When Ba2FeB2O6 (P21/c) is calculated with PBE+U, the E_f is -2.87 eV per atom. When ZnIn₂SiO₆ (I4/m) is calculated with DFT-LDA, the E_f is -1.98 eV per atom. When HfPtS₄ (P2/m) is calculated with r2SCAN+rVV10 (remark: doubtful: it includes the strain energy of another functional's geometry), the E_f is -1.11 eV per atom. We ran DFT-LDA on Mo₈Se₃Te (P3m1) and found that its E_f is 0.25 eV per atom. When WC (Cmcm) is calculated with GGA-PBEsol, the E_f is 0.32 eV per atom. Measurements on WC (P-6m2) find a formation enthalpy of -40.1 kJ/mol (at 298 K, by combustion calorimetry). When Ba₄EuAl₂Si₇ (C2/m) is calculated with PBE+U, the E_f is -0.40 eV per atom. We ran r2SCAN meta-GGA on Ta₆AlSiC₄ (P6̄m2) (remark: doubtful: it includes the strain energy of another functional's geometry) and found that its E_f is -0.63 eV per atom. When inverse spinel MgGa2O4 (Imma) is calculated with GGA-PBEsol, the E_f is -2.22 eV per atom. We ran GGA-PBE on Ba₂HfPbO₆ (P4/mmm) and found that its E_f is -2.53 eV per atom. When LuAlO₃ (R32) is calculated with optB86b-vdW (remark: doubtful: it includes the strain energy of another functional's geometry), the E_f is -3.37 eV per atom. We ran GGA-PBEsol on CdHg₃S₂Se₂ (P3m1) and found that its E_f is -0.28 eV per atom. When Ag₂CuSn (P3m1) is calculated with PET-OMat-S (machine-learned potential), the E_f is 0.14 eV per atom. When Sr₇CaZr₈O₂₄ (Pm3̄m) is calculated with MACE-MPA-0 (machine-learned potential), the E_f is -3.34 eV per atom. When Ge₂Mo₃C₃Sn₂ (P3m1) is calculated with vdW-DF-cx, the E_f is 0.49 eV per atom. We ran r2SCAN+rVV10 on HfSiC₂ (R3m) (remark: doubtful: it includes the strain energy of another functional's geometry) and found that its E_f is -0.16 eV per atom. When AuHg (P6₃/mmc) is calculated with r2SCAN meta-GGA, the E_f is -0.01 eV per atom. When Ta2Mo2S7Se (P3m1) is calculated with PET-OMat-S (machine-learned potential) (remark: doubtful: it includes the strain energy of another functional's geometry), the E_f is -0.90 eV per atom. When Al₂AsSb (P3m1) is calculated with PET-OMat-S+D3(BJ) (machine-learned potential), the E_f is -0.19 eV per atom. When SnWS₅ (C2) is calculated with r2SCAN meta-GGA (remark: doubtful: it includes the strain energy of another functional's geometry), the E_f is -0.31 eV per atom. When PbCdSSe (Amm2) is calculated with MACE-MPA-0 (machine-learned potential) (remark: doubtful: it includes the strain energy of another functional's geometry), the E_f is -0.35 eV per atom. When HfZrN₂O (Cm) is calculated with GGA-PBEsol, the E_f is -2.30 eV per atom. We ran MACE-MPA-0 (machine-learned potential) on ScVPt₂ (Amm2) and found that its E_f is -0.72 eV per atom. When YBiAl2O6 (P-3m1) is calculated with GGA-PBE, the E_f is -2.56 eV per atom. When KPb₂PCl₂ (P6̄m2) is calculated with r2SCAN meta-GGA, the E_f is -1.07 eV per atom. When CuAu-I ordered InGaAs2 (P-4m2) is calculated with PBE+rVV10L (remark: doubtful: it includes the strain energy of another functional's geometry), the E_f is -0.23 eV per atom. We ran PW91 on InTlAlAs₃ (Cm) (remark: doubtful: it includes the strain energy of another functional's geometry) and found that its E_f is -0.20 eV per atom. We ran GGA-PBE on InSi2TaO8 (I-4m2) and found that its E_f is -2.42 eV per atom. We ran GGA-PBEsol on a two-dimensional crystal of MnTiO₂Br₂ and found that its E_f is -1.87 eV per atom. When ZrSiO₄ (F4̄3m) is calculated with WC, the E_f is -3.01 eV per atom. In experiments on ZrSiO4 (zircon, I41/amd), the formation enthalpy is -2033.4 kJ/mol (298 K). We ran GGA-PBEsol on InAsNi₂O₆ (R3) and found that its E_f is -1.13 eV per atom. When AgCuAl (R3m) is calculated with GGA-PBEsol, the E_f is -0.05 eV per atom. When TaW (R-3m) is calculated with GGA-PBEsol (remark: doubtful: it includes the strain energy of another functional's geometry), the E_f is -0.05 eV per atom.